{"compound": "β-Ca2SiO4", "space_group": "P21/c", "method": "HSE06, on the structure from r2SCAN, of the electrons alone, at long wavelengths", "HSE06 refractive index": 1.726, "birefringence at the HSE06 level": 0.024, "measured": "refractive index = 1.715 (β (larnite), at 589 nm), size of the birefringence = 0.023 (larnite, at 589 nm)"}
{"compound": "MoO3·2H2O", "space_group": "P1, no. 1", "method": "HSE06, on the structure from r2SCAN+rVV10, of the electrons alone, at long wavelengths", "HSE06 refractive index": 1.782, "birefringence at the HSE06 level": 0.307, "measured": "MoO3(H2O)2 (sidwillite, P21/c): refractive index = 2.21 (at 589 nm, middle principal value)"}
{"compound": "Be2F8LiNa3", "space_group": "C2/c, no. 15", "method": "HSE06, on the structure from r2SCAN, of the electrons alone, at long wavelengths", "HSE06 refractive index": 1.348, "birefringence at the HSE06 level": 0.001}
{"compound": "ZnHfF6", "space_group": "P312", "method": "HSE06, on the structure from r2SCAN, of the electrons alone, at long wavelengths", "HSE06 refractive index": 1.487, "birefringence at the HSE06 level": 0.024}
{"compound": "alumina", "space_group": "Cmc2_1, no. 36", "method": "HSE06, on the structure from r2SCAN, of the electrons alone, at long wavelengths", "HSE06 refractive index": 1.735, "birefringence at the HSE06 level": 0.019, "measured": "Al2O3 (phase not stated): refractive index = 1.76 (at 500 nm, bulk), size of the birefringence = 0.008"}
{"compound": "calcite-type indium borate", "space_group": "R-3c, no. 167", "method": "HSE06, on the structure from r2SCAN, of the electrons alone, at long wavelengths", "HSE06 refractive index": 1.818, "birefringence at the HSE06 level": 0.101, "measured": "refractive index = 1.8782 (at 589.3 nm, in the basal plane, minimum-deviation prism)"}
{"compound": "O6Rb2TiU", "space_group": "R3m, no. 160", "method": "HSE06, on the structure from r2SCAN, of the electrons alone, at long wavelengths", "HSE06 refractive index": 2.255, "birefringence at the HSE06 level": 0.020}
{"compound": "As2HfK2O6", "space_group": "R-3m, no. 166", "method": "HSE06, on the structure from r2SCANh, of the electrons alone, at long wavelengths", "HSE06 refractive index": 1.807, "birefringence at the HSE06 level": 0.249}
{"compound": "Al2Lu2O7Sr", "space_group": "Ima2, no. 46", "method": "HSE06, on the structure from r2SCAN, of the electrons alone, at long wavelengths", "HSE06 refractive index": 1.739, "birefringence at the HSE06 level": 0.010}
{"compound": "BBe2F2LiO3", "space_group": "R32, no. 155", "method": "HSE06, on the structure from r2SCAN+rVV10, of the electrons alone, at long wavelengths", "HSE06 refractive index": 1.328, "birefringence at the HSE06 level": 0.091}
{"compound": "BaCl4Pb", "space_group": "Pmc2_1, no. 26", "method": "HSE06, on the structure from r2SCAN, of the electrons alone, at long wavelengths", "HSE06 refractive index": 1.908, "birefringence at the HSE06 level": 0.051}
{"compound": "GaAl3O6", "space_group": "Pna21", "method": "HSE06, on the structure from r2SCAN, of the electrons alone, at long wavelengths", "HSE06 refractive index": 1.779, "birefringence at the HSE06 level": 0.010}
{"compound": "K2NiF4-type strontium orthotitanate", "method": "HSE06, on the structure from r2SCAN, of the electrons alone, at long wavelengths", "HSE06 refractive index": 2.053, "birefringence at the HSE06 level": 0.030}
{"compound": "Ba2PtTe", "space_group": "Fm-3m, no. 225", "method": "HSE06, on the structure from r2SCAN+rVV10, of the electrons alone, at long wavelengths", "HSE06 refractive index": 3.310, "birefringence at the HSE06 level": 0.000}
{"compound": "Na3AlF6", "space_group": "P21/c", "method": "HSE06, on the structure from r2SCAN+rVV10, of the electrons alone, at long wavelengths", "HSE06 refractive index": 1.347, "birefringence at the HSE06 level": 0.001, "measured": "refractive index = 1.338, size of the birefringence = 0.001 (cryolite, single crystal, at 589 nm)"}
{"compound": "BiCs2O6Re", "space_group": "R3, no. 146", "method": "HSE06, on the structure from r2SCAN, of the electrons alone", "HSE06 refractive index": 1.790, "birefringence at the HSE06 level": 0.086}